Computed values

Q: What does SevenNet-l3i5 (machine-learned potential) give for a neutral Ga-on-Al antisite in GaAlN2 (space group R-3m) (32-atom cell, from the pure elements)?
A: The formation energy is 2.55 eV.

Task: estimate the HSE06@PBE result for perovskite BaZrS3 (space group Pnma).
Answer: calculated widest gap near the Fermi level 1.704 eV and calculated gap between filled and empty levels 1.704 eV
Experiment gives BaZrS3 (Pnma) a band gap of 1.81 eV (distorted perovskite, ceramic, 300 K, photoluminescence).

Q: What does GGA-PBEsol give for Sb substituting for Te in Li5GaN2Te (space group P4/mmm) (1 in 4)?
A: The substitution energy is 1.67 eV.

Task: estimate the GGA-PBEsol result for In₂GaAlO₆ (space group R-3).
Answer: hole mass (harmonic mean over directions) 1.426 m_e, shear modulus (Hill average) 86.75 GPa, Young's modulus (Hill average) 220.1 GPa, elastic constant C11 349.7 GPa and elastic constant C12 156.0 GPa

Q: What does revTPSS give for the (11-20) surface of InGaAlSb3 (space group P3m1) (8.9 Å film)?
A: The ionization potential is 4.70 eV.

Task: estimate the HSE06 result for an atomically thin sheet of Sn₃PbS₂Se₂ (remark: doubtful: it includes the strain energy of another functional's geometry).
Answer: energy of mixing from Sn2SSe and Pb2SSe as such sheets 5.439 meV/atom

Task: estimate the GGA-PBE result for the (11-20) FePd surface (space group R-3m) (8.2-Å-thick slab) (remark: doubtful).
Answer: spin polarisation near the Fermi level -66.28 %

Task: estimate the r²SCANh result for a boron substitutional on carbon in Na₂PdC₂ (space group P-3m1) (1-in-12 replacement).
Answer: calculated gap between filled and empty levels 0.000 eV

Task: estimate the GGA-PBEsol result for BaSbBr (space group Fdd2) (remark: without LO-TO splitting).
Answer: highest zone-center phonon frequency 113 cm⁻¹

Q: What does LDA give for K₄Na₄SiGe₃As₈ (space group C2)?
A: The hole mass (harmonic mean over directions) is 1.343 m_e.

Task: estimate the r²SCAN+D3(BJ)-ATM result for NbMoReS₆ (space group Cm) (remark: without LO-TO splitting).
Answer: highest zone-center phonon frequency 454 cm⁻¹

Task: estimate the GGA-PBEsol result for the (110) AgO₄I surface (space group I-42m) (11.1-Å-thick slab) (remark: doubtful: it includes the strain energy of another functional's geometry).
Answer: surface energy 0.10 J/m²

Task: estimate the PET-OMAD-S (machine-learned potential) result for a selenium substitutional on phosphorus in GaAl₂PAs₂ (space group Cm) (1-in-6 replacement).
Answer: substitution energy -0.28 eV

Q: What does r²SCAN give for Pb substituting for Ga in CuAu-I ordered InGaAs2 (space group P-4m2) (1 in 8)?
A: The lattice constant a is 4.200 Å, the lattice constant c is 5.958 Å, the mean distance from the doped site to its 4 nearest neighbours is 2.782 Å and the change in volume per atom is 2.960 %.

Q: What does r²SCAN give for the (101) CoSn₂ surface (space group I4/mcm) (4.1-Å-thick slab)?
A: The surface energy is 0.83 J/m².

Task: estimate the r²SCAN result for the (110) surface of zinc-blende CdTe (space group F-43m) (18.4 Å film) (remark: doubtful: it includes the strain energy of another functional's geometry).
Answer: surface energy 0.27 J/m²